First-principles data

* fcc Ir in Fm-3m: BLYP effective isotropic shear modulus μ 179 GPa, Young's modulus (isotropic average) 447 GPa, ν (polycrystalline) 0.247, elastic stiffness c11 493 GPa, elastic stiffness c12 196 GPa, elastic stiffness c13 196 GPa [expt.: shear modulus 217 GPa, Young's modulus 517 GPa (polycrystal, annealed), Poisson's ratio 0.26 (fcc, 293 K), C11 580 GPa (single crystal, 300 K), C12 242 GPa (fcc, 298 K)]
* paratellurite (TeO2), on the r2SCAN structure: G0W0@PBE theoretical lowest direct bandgap 4.44 eV [expt.: smallest direct gap 3.79 eV (alpha-TeO2 (paratellurite), powder, diffuse reflectance spectroscopy)]